DFT results

At the DFT (PBE) level, Zr2PbCaO6 in P4/mmm shows a volume of 14.4 Å³/atom.
At the SevenNet-0 (machine-learned potential) level, NbTaNa2O6 in P4/mmm shows a lowest optical phonon at the zone centre (negative if imaginary) of -135.3 cm⁻¹.
According to DFT (PBEsol), HgCd2MgS4 in P3m1 has a formation energy of -0.70 eV/atom.
According to DFT (PBEsol), Ru6MoW in P-6m2 (+3% isotropic strain within the (0001) plane) has a lattice constant a of 5.602 Å, a lattice constant c of 4.232 Å, a density of 12.79 g/cm³, a mean distance to the nearest neighbour of 2.659 Å, a shortest distance from W to its first shell of neighbours of 2.661 Å and a longest distance from W to its first shell of neighbours of 2.801 Å.
According to MACE-MPA-0 (machine-learned potential), ZnCd4Te5 in Cm (-1.5% isotropic strain within the (001) plane) has an energy relative to the unstrained cell of 2.308 meV/atom and a mean in-plane stress, positive in tension of -0.706 GPa.
At the r2SCAN meta-GGA level, VTiO4 in Pnc2 (under uniaxial strain of -1% in the [001] direction) shows a density of states within about 0.4 eV of the Fermi level of 0.261 states/eV per atom, a spin polarisation near the Fermi level of 99.72 %, a largest spin moment on one atom of 1.022 μB, an energy relative to the unstrained cell of 0.854 meV/atom and a uniaxial stress, positive in tension of -2.514 GPa.
At the DFT (PBE) level, Y2DyO4Cl in P4/mmm shows a volume of 17.3 Å³/atom.
According to DFT (PBE), HfGeSi2O8 in Pmmm (under uniaxial strain of +2.4% in the [100] direction) has an electron effective mass of 0.37 m_e.
According to r2SCAN meta-GGA, kyanite (Al2SiO5) (under uniaxial strain of -3% in the [001] direction) has a theoretical band gap of 6.81 eV. Experimentally, unstrained Al2SiO5 (kyanite, P-1) has a band gap of 9.4 eV (300 K, normal-incidence specular reflectance).
According to rSCAN, rhombohedral BFO (remark: doubtful: it includes the strain energy of another functional's geometry) has a formation energy of -1.53 eV/atom.
At the rev-vdW-DF2 level, a nanosheet of Ge2SeTe (+2% in-plane uniaxial strain perpendicular to the shortest lattice vector) shows an ionization potential of 4.48 eV.
According to DFT (PBEsol), Al2LuLaO6 in P4/mmm has a theoretical band gap of 3.13 eV.
At the DFT (PBEsol) level, SnCSi2Se8 in P3m1 shows a volume of 48.7 Å³/atom.
According to PET-OMat-S (machine-learned potential), YSc2N3 in I4/mmm (-0.8% isotropic strain within the (001) plane) has a volume of 12.5 Å³/atom.
According to DFT (PBEsol), Ge3N4 in P31c (+3% biaxial strain in the (11-20) plane, other dimensions held) has a mean in-plane stress, positive in tension of 11.20 GPa.
At the r2SCAN+rVV10 level, SnTiS2Se2 in P3m1 shows a theoretical band gap of 0.23 eV.
According to DFT-LDA, Nb2TaC3 in Immm (+1% isotropic strain within the (001) plane) has a lowest optical phonon at the zone centre (negative if imaginary) of 139.0 cm⁻¹.
At the DFT (PBEsol) level, Ni2CoSi6 in P-3m1 (under uniaxial strain of -2.4% in the [0001] direction) (remark: doubtful) shows an energy relative to the unstrained cell of 7.588 meV/atom.
At the CHGNet 0.3.0 (machine-learned potential) level, rutile (titania) shows a shear modulus (Hill average) of 90.82 GPa, a Young's modulus (Hill average) of 236.1 GPa, an elastic constant C11 of 246.1 GPa, an elastic constant C12 of 160.5 GPa, an elastic constant C13 of 148.8 GPa and an elastic constant C33 of 387.9 GPa. Experimentally, it has a shear modulus of 109.48 GPa (rutile, single crystal, 298 K, Hill average from single-crystal constants, Brillouin scattering), a Young's modulus of 293 GPa (rutile, isotropic average), a C11 of 273 GPa (rutile, single crystal, 293 K), a C12 of 177.96 GPa (rutile, single crystal, 298 K), a C13 of 149 GPa (rutile, single crystal, 293 K) and a C33 of 484 GPa (rutile, single crystal, 293 K).
According to GW (G₀W₀@PBE), zinc-blende gallium antimonide in F-43m (P = 2 GPa) has a theoretical band gap of 0.93 eV. Experimentally, GaSb (zincblende, F-43m) at ambient pressure has a band gap of 0.75 eV (300 K, direct).
According to rSCAN, WMoSe4 in P-3m1 has a theoretical band gap of 0.85 eV. As measured, Mo0.5W0.5Se2 (monolayer, P63/mmc) has an optical gap of 1.65 eV (monolayer, 12 K, photoluminescence).
According to PBE0, FeNa2O3 in Cmc2_1 (+1% isotropic strain within the (001) plane) has a magnetic moment of 0.00 μB/atom.
At the DFT (PBE) level, Sn2PbBaO6 in P4/mmm shows a theoretical smallest direct gap of 1.574 eV.
At the HSE06@PBE level, wurtzite lithium chloride shows a theoretical smallest direct gap of 7.295 eV. Measurements on LiCl (NaCl structure, Fm-3m) find a band gap of 9.4 eV.
According to DFT (PBEsol), ScGaBN3 in Cm has a mean distance from the Sc site to its 4 nearest neighbours of 2.071 Å.
At the HSE06@PBE level, a nanosheet of W2Te3S (remark: doubtful) shows an ionization potential of 4.70 eV.
At the DFT (PBEsol) level, InSc2YN4 in Pmmm shows a lowest optical phonon at the zone centre (negative if imaginary) of 106.0 cm⁻¹.
According to DFT (PBE), Cd3B2Sn3C2 in P-6m2 (+1.6% isotropic strain within the (0001) plane) has a lattice constant a of 3.932 Å, a lattice constant c of 13.96 Å, a density of 6.562 g/cm³, a mean distance to the nearest neighbour of 2.348 Å, a shortest distance from C to its first shell of neighbours of 2.270 Å and a longest distance from C to its first shell of neighbours of 2.474 Å.
At the DFT (PBE) level, BaGa5 in P6/mmm shows a density of states within about 0.2 eV of the Fermi level of 0.497 states/eV per atom.
According to DFT (PBEsol), Hf2ZrTi2N5 in Imm2 (+1% biaxial strain in the (001) plane) has a lattice constant a of 3.141 Å, a lattice constant b of 4.460 Å, a lattice constant c of 15.46 Å, a density of 9.415 g/cm³, a mean distance to the nearest neighbour of 2.176 Å and a shortest distance from Hf to its first shell of neighbours of 2.188 Å.
According to DFT (PBEsol), Zr2SrPbO6 in Cmmm has a theoretical band gap of 2.96 eV.
At the DFT (PBE) level, TaVC2 in P4/mmm shows a density of states within about 0.2 eV of the Fermi level of 0.507 states/eV per atom and a mean Fermi velocity of 5.154 10⁵ m/s.